Simulation summary

Within PBEsol, Ta2ZnC in No. 166 is found to have an atomic volume of 14.0 Å³/atom. Cu2ZnSnSe4 in I-42m (+2% biaxial strain in the (110) plane) was studied in HISS, where its atomic volume equals 23.7 Å³/atom. Measurements on unstrained Cu2ZnSnSe4 (I-42m) find a volume of 22.93 Å³/atom (diffraction). CdZnGa6 in P4/mmm was studied in PBEsol, where its atomic volume equals 17.8 Å³/atom. Within r2SCAN, HfZrCu in No. 107 is found to have an atomic volume of 18.9 Å³/atom.